DFT results

## Al2 Pb1 [Fm-3m]
PET-OMat-S (machine-learned potential) results
remark: without LO-TO splitting
top optical phonon: 160 cm-1

## rhombohedral NaAsF6 [R-3]
DFT-PBE results
remark: doubtful
volume: 14 Å³/atom

## Cs1 Lu1 O8 S2 [C2/m]
PBE+D3 results
remark: doubtful: it includes the strain energy of another functional's geometry
energy of formation: -2.1 eV/atom

## ordered Ge$_{0.25}$Si$_{0.75}$O$_{2}$ [P3], -4.5% strain along the [1-100] axis, no transverse cell relaxation
DFT-PBE results
mean electron mass: 0.70 m_e

## YAlO3 [R32]
DFT (r2SCAN) results
remark: without LO-TO splitting
top optical phonon: 716 cm-1

## ordered W$_{0.25}$Mo$_{0.75}$Te$_{2}$ [Pmm2]
r²SCAN+rVV10 results
volume: 26 Å³/atom

## Cu2ZnSnS4 [I-4]
MACE-MPA-0 (machine-learned potential) results
volume: 20 Å³/atom
observed: volume = 20.02 Å³/atom (293 K, diffraction)

## Nb1 O5 Ta1 [Cmcm]
DFT-PBE results
remark: doubtful
hole mass (harmonic mean over directions): 1.519 m_e